First-principles data

## GaCo6Nb4Ge [P-6m2]
SG4 results
computed bandgap: 0.00 eV

## GaCuTeS [Cc]
M06-HF results
computed bandgap: 7.15 eV

## CuAuYSi2, (100)-cut slab, ≈10 Å thick, Au → Cd substitution at the outermost Au sites
PBEsol results
computed bandgap: 0.00 eV

## Ti6In2N [Fm-3m], (111) surface, 9.5 Å film
r2SCAN results
computed bandgap: 0.00 eV

## GaZn2Ti3 (100) surface [Cmmm], d_slab = 4.0 Å
LDA results
computed bandgap: 0.00 eV

## Sn2Au2Sb (010) surface [Cmc21], d_slab = 12.6 Å
PBEsol results
computed bandgap: 0.00 eV

## AlZnAu2La, (100)-cut slab, ≈8 Å thick, Al → Ga substitution at the outermost Al sites
HSE06 results
computed bandgap: 0.00 eV

## marcasite-type nickel diselenide [Pnnm]
HISS+SOC results
computed bandgap: 0.00 eV

## CoTa8 [I4/mmm]
r2SCAN results
computed bandgap: 0.00 eV

## InAlN2 [Pna21]
AM05 results
computed bandgap: 1.75 eV
expt.: Al0.5In0.5N (alloy, wurtzite, P63mc): optical gap 2.56 eV (film, sputtered on sapphire, degenerate n-type 10^20-10^21 cm-3, Burstein-Moss shifted)

## ZnCdBa2O2S2 (11-20) surface [P3m1], d_slab = 4.1 Å
PBEsol results
computed bandgap: 2.55 eV

## Al4InAsSb4 (11-20) surface [R3m], d_slab = 8.7 Å
LDA results
computed bandgap: 0.87 eV

## GaCd2LiSe2S2 [Fmm2]
B1WC results
computed bandgap: 2.53 eV

## RhMg2Ca [Pnma]
HSE06 results
computed bandgap: 0.00 eV

## Ga2ZnPd2Y (11-20) surface [P-3m1], d_slab = 8.5 Å
HISS results
computed bandgap: 0.00 eV

## Pd4InSb3 (010) surface [Imm2], d_slab = 5.6 Å
HSE06 results
computed bandgap: 0.00 eV

## Ca3CuIn3Si2 [P-62m]
HSE03 results
computed bandgap: 0.00 eV

## Pb4SSe3 [C2/m]
LDA results
computed bandgap: 0.23 eV

## La6ZnBi2 [P-62m], (10-10) surface, 22.4 Å film
HISS results
computed bandgap: 0.00 eV

## HgMgO2 (001) surface [C2/c], d_slab = 10.7 Å
HSE06 results
computed bandgap: 3.68 eV

## Ga2In2P3As, (11-20)-cut slab, around 10 Å in thickness, indices relative to the ordered structure's axes, outermost As exchanged for N
HSE06 results
computed bandgap: 1.90 eV

## Zn3Sc4Si (10-10) surface [R-3m], d_slab = 4.0 Å
HSE06 results
computed bandgap: 0.00 eV

## Ni2PtSi4 [R-3m]
HSE06 results
computed bandgap: 0.00 eV

## Bi2Se2Te [R3m], two-dimensional crystal, 3 layers thick
HISS results
computed bandgap: 0.50 eV
expt.: bulk Bi2Se2Te (alloy, R-3m): band gap 0.25 eV (ARPES at 10-80 K)